Computed values

* 2H-tungsten disulfide (P6<sub>3</sub>/mmc), under uniaxial strain of +1.5% in the [11-20] direction: r2SCAN+D3(BJ) lowest optical phonon frequency at Γ (imaginary shown as negative) 25.46 cm⁻¹, direction-averaged lattice contribution to the thermal conductivity at 300 K 129.2 W m⁻¹ K⁻¹, κ<sub>lat</sub> ⊥ c at 300 K 192.1 W m⁻¹ K⁻¹, κ<sub>L</sub>,c(300 K) 3.426 W m⁻¹ K⁻¹, Tr(κ<sub>L</sub>)/3 at 300 K with zero isotopic mass variance 177.8 W m⁻¹ K⁻¹; vs expt.: unstrained WS2 (P63/mmc): thermal conductivity = 53 W/(m K) (bilayer), thermal conductivity = 124 W/(m K) (in the basal plane, 295 K), thermal conductivity = 2.9 W/(m K) (along c, 295 K, frequency-domain thermoreflectance)